DFT-PBE gives O6 Sc1 Ti2 Y1 in R32 (at p = 4.5 GPa) a density of electronic states g(E) within roughly 0.2 eV on either side of the Fermi level of 0.392 states/eV per atom, a spin polarization near the Fermi level of 80.63 % and a maximum local spin moment of 0.723 μB.
DFT-PBEsol gives Cd1 I2 Mg3 N2 in Cmm2 (remark: without LO-TO splitting) an ω_max(Γ) of 571 cm-1.
DFT-PBEsol predicts that La2RuAlO6 in P4/mmm has a cell volume per atom of 11 A^3/atom.
SevenNet-0 (machine-learned potential) predicts that GaAl3N4 in Pm (+0.75% biaxial strain in the (001) plane) has a cell volume per atom of 11 A^3/atom.
PBE+D3(BJ) predicts that Al1 B5 N3 P3 in Amm2 has an enthalpy of formation of -0.1 eV atom⁻¹.
DFT-PBE gives Sn5S4Se in Immm (+2% biaxial strain in the (001) plane) a distance from Se to its farthest first-shell neighbor of 3.016 Å and an ε⊥ (normal to the (001) plane) of -1.407 %.
DFT-r2SCAN gives Ge1 O8 Si1 Zn4 in I4̄ (under uniaxial strain of -1% in the [110] direction) (remark: doubtful) a directional harmonic mean hole mass ⟨1/mh*⟩⁻¹ of 3.025 m0.
DFT-PBEsol predicts that Dy2Hf2O7 in Fd-3m (+1.5% uniaxial strain along [110]) has a magnetization M of 0.9 μB per atom.
PET-OMAD-S (machine-learned potential) gives Zr2Ni in I4/mcm (at 6 GPa) a cell volume per atom of 17 A^3/atom. As measured, Zr2Ni (I4/mcm) at ambient pressure has a volume of 18.32 Å³/atom (diffraction).
PBE+D3 gives Mg1 S6 Zn5 in P3m1 a cell volume per atom of 20 A^3/atom.
DFT-PBE gives Fe1 Ge3 S1 Se1 Te2 in Pm (remark: not the ground state) a mass per unit volume of 5.285 g/cc, a mean nearest-neighbour distance of 2.615 Å, a lattice parameter along the a axis of 5.974 Å, a unit-cell parameter b of 4.009 Å, a c of 8.396 Å and a conventional-cell β of 90.24 °.
PBE+U predicts that Ba4 K1 O12 V3 in Im3̄m has an enthalpy of formation of -2.7 eV atom⁻¹.
DFT-PBEsol predicts that Al2CS in P3m1 has an enthalpy of formation of -0.4 eV atom⁻¹.
HSEsol predicts that rutile (TiO₂) has a computed minimum vertical band gap of 3.276 eV. In the lab, it shows a smallest direct gap of 3.2 eV (rutile).
DFT-PBEsol predicts that Cu1 Pd1 Sn2 in P3m1 has an enthalpy of formation of -0.3 eV atom⁻¹.
DFT-PBE gives Au1 H3 Hg1 in Pm3̄m a density of electronic states g(E) within roughly 0.2 eV on either side of the Fermi level of 0.402 states/eV per atom.